Calculated properties

| Crystal | Space group | Case | Method | Remark | Result | experiment |
|---|---|---|---|---|---|---|
| ordered PtSi0.25Ge0.75 | No. 6 | +1% biaxial strain in the (001) plane | LAK | - | DOS within ~0.2 eV of E_F 0.228 states/eV per atom | - |
| CuIn2SnO6 | No. 187 | at 20 GPa | DFT (LDA) | - | theoretical electronic band gap 0.00 eV | - |
| WO3 | Pm-3m | +3% biaxial strain in the (001) plane, other dimensions held | PET-OMat-S (machine-learned potential) | - | E(ε) − E(0) 46.02 meV per atom; average of the two in-plane principal stresses (tension taken as positive) 15.67 GPa | - |
| ordered CoAs0.5Sb0.5 | No. 8 | - | DFT-PBEsol | - | DOS within ~0.4 eV of E_F 0.644 states/eV per atom | - |
| B2 YZn | No. 221 | - | DFT-PBE | - | DOS within ~0.2 eV of E_F 1.123 states/eV per atom; Fermi-surface average of v_F 3.071 10⁵ m/s | - |
| AlInGa2P3As | Imm2 | - | DFT-PBEsol | - | total energy with respect to the Pm-ordered phase -0.252 meV per atom | - |
| ordered In0.5Al0.5Sb | No. 115 | - | DFT-PBEsol | - | lattice parameter a 4.473 Å; unit cell dimension c 6.302 Å; theoretical density 5.075 g/cm3; average nearest-neighbor distance 2.708 Å; shortest Al nearest-neighbour distance 2.679 Å; longest Al–X distance (X = first-shell neighbor) 2.679 Å | - |
| ordered Li3P0.5As0.5 | No. 187 | - | GW (G0W0 from PBE) | - | theoretical smallest valence-to-conduction band gap at the same k-point 2.815 eV | - |
| VTiCN | P4/mmm | +2% uniaxial strain along [001] | DFT-PBE | - | DOS within ~0.2 eV of E_F 0.546 states/eV per atom; Fermi-surface average of v_F 4.801 10⁵ m/s | - |
| Sb2Se2Te | No. 160 | +2% biaxial strain in the (0001) plane | PET-OMat-S+D3(BJ) (machine-learned potential) | - | minimum optical phonon frequency ω_min at the Γ point (imaginary modes negative) 50.80 cm^-1 | - |
| lithium niobite (LiNbO2) | No. 194 | -0.5% biaxial strain in the (0001) plane | DFT-PBE | - | E(ε) − E(0) 0.929 meV per atom; average of the two in-plane principal stresses (tension taken as positive) -2.626 GPa | - |
| PbGe3 | No. 187 | - | DFT-PBEsol | - | DOS within ~0.2 eV of E_F 0.174 states/eV per atom | - |
| AlN | Fm-3m | - | PET-OMAD-S+D3(BJ) (machine-learned potential) | - | volume per atom 8.1 Å³ per atom | AlN (P63mc): volume 10.43 Å³/atom (diffraction) |
| ordered MoS1.75Se0.25 | No. 156 | - | MACE-MPA-0+D3(BJ) (machine-learned potential) | - | K_0 80 GPa | - |
| WHfSe2Te2 | No. 187 | - | r²SCAN+D3(BJ) | - | enthalpy of formation -0.55 eV/atom | - |
| ordered W0.25Mo0.75Te2 | No. 187 | - | HSE06@PBE | - | theoretical electronic band gap 1.09 eV | - |
| WTeO6 | R-3 | +2% biaxial strain in the (0001) plane | DFT-PBE | without LO-TO splitting | top zone-centre optical mode 926 cm^-1 | - |
| Mg2Zn3O5 | Imm2 | -1.5% biaxial strain in the (001) plane | DFT (LDA) | doubtful | harmonic mean of the directional hole effective masses 0.786 m_e | - |
| SnSi2Ge3 | No. 156 | +1% uniaxial strain along [0001] | DFT (LDA) | - | mean ε_trans -0.176 % | - |
| CuZnO2 | Pmc21 | - | DFT-PBE | - | enthalpy of formation -0.84 eV/atom | - |
| ordered Cd0.5Hg0.5S0.5Se0.5 | No. 156 | -2% biaxial strain in the (0001) plane | optB88-vdW | - | minimum optical phonon frequency ω_min at the Γ point (imaginary modes negative) 21.60 cm^-1 | - |
| bismuth(III) arsenate (BiAsO4) | No. 88 | - | DFT-PBEsol | - | effective mass of electrons 0.58 m_e | - |
| ZrNbSiN | No. 160 | - | DFT (LDA) | without LO-TO splitting | top zone-centre optical mode 553 cm^-1 | - |
| InTaAs2Cl2 | No. 6 | +0.8% biaxial strain in the (001) plane | PBE+D3(BJ) | - | theoretical electronic band gap 0.00 eV | - |
| ordered Sc0.5Al0.5N | No. 59 | - | DFT-PBE | - | volume per atom 10.1 Å³ per atom | - |
| Ga5Al3Se6S2 | P3m1 | +1% biaxial strain in the (0001) plane | PBE+D3(BJ) | - | (0001) out-of-plane strain -0.576 % | - |
| TaHfSe4 | No. 187 | on the lattice of TaMoSe4 | PBE+D3(BJ) | - | DOS within ~0.2 eV of E_F 0.523 states/eV per atom | - |
| W2MoSi6 | No. 12 | +1% biaxial strain in the (001) plane | DFT-PBEsol | - | lattice parameter a 12.09 Å; length of lattice vector b 4.575 Å; unit cell dimension c 4.507 Å; theoretical density 8.573 g/cm3; average nearest-neighbor distance 2.593 Å; shortest W nearest-neighbour distance 2.603 Å | - |
| cubic perovskite barium iridate | - | - | DFT-PBE | - | volume per atom 13.6 Å³ per atom | volume 13.79 Å³/atom (diffraction) |
| ordered Sn0.5Ge0.5S0.5Te0.5 | No. 160 | +1.12% shear strain between [1-100] and [0001] | r²SCAN+rVV10 | - | average nearest-neighbor distance 2.765 Å; shortest Sn nearest-neighbour distance 2.719 Å; longest Sn–X distance (X = first-shell neighbor) 2.723 Å | - |
| AuAlSe2 | No. 31 | +2.4% uniaxial strain along [100], other dimensions held | rVV10 | - | theoretical electronic band gap 0.37 eV | - |
| In2SbCl | - | sheet | DFT-PBEsol | doubtful | electron affinity χ 3.90 eV | - |